When a (110)-oriented surface of zinc-blende GaN [F-43m, no. 216] (4.8 Å thin film) is calculated with DFT (PBE), the surface energy per unit area is 1.77 J/m².
We ran DFT (PBE) on V2NbTa2C5 [Immm, no. 71] and found that its formation energy per atom is -0.55 eV atom⁻¹.
When neutral lithium at an interstitial site in Ge2SiN4 [I-42d, no. 122] (relative to the pure elements, supercell of 28 atoms) is calculated with LAK (remark: doubtful: it includes the strain energy of another functional's geometry), the E_f is 3.74 eV.
When Ti2Pd3Si2 [R3m] is calculated with DFT (PBEsol), the formation energy per atom is -0.64 eV atom⁻¹.
When substitutional indium on the antimony site (site 2 of 2) in PtBiSb [R3, no. 146] (sublattice concentration 1/8) is calculated with rev-vdW-DF2 (remark: doubtful: it includes the strain energy of another functional's geometry), the energy of substitution is 0.40 eV.
We ran DFT (r2SCAN) on substitutional tin on the antimony site in PbSb2O3S3 [Cm, no. 8] (sublattice concentration 1/6) and found that its total spin moment per cell is 1 μB and its max. atomic spin moment m_s is 0.307 μB.
We ran DFT (PBE) on a (110)-oriented surface of SrCa2F6 [Immm, no. 71] (6.5 Å thin film) and found that its ionization potential is 7.83 eV.
When ordered Mg0.25Zn0.75F2 [Immm, no. 71] is calculated with DFT (r2SCAN), the static dielectric constant ε_0 is 6.9.
When a neutral hydrogen vacancy (2-fold site) in BaTiTe2H2 [Pmm2, no. 25] (24-atom supercell, +0.75% in-plane biaxial strain, (100)-oriented in the ordered crystal's frame) is calculated with DFT (LDA), the total spin moment per cell is 0.997 μB and the max. atomic spin moment m_s is 0.354 μB.
When SnSe (orthorhombic (GeS-type, Pnma)) is measured, the electron affinity is 4.03 eV ((100) face, photoemission plus optical absorption). We ran DFT (LDA) on a nanosheet of α-SnSe [Pnma, no. 62] (4-layer slab) and found that its CBM depth below vacuum is 3.92 eV.
We ran DFT (PBEsol) on ε-AuSn2 and found that its electronic density of states near the Fermi level (within about 0.4 eV) is 0.349 states/eV per atom.
When ordered Sr0.5Ca1.5ZnN2 [Amm2, no. 38] is calculated with DFT (r2SCAN), the average electron effective mass is 1.26 mₑ.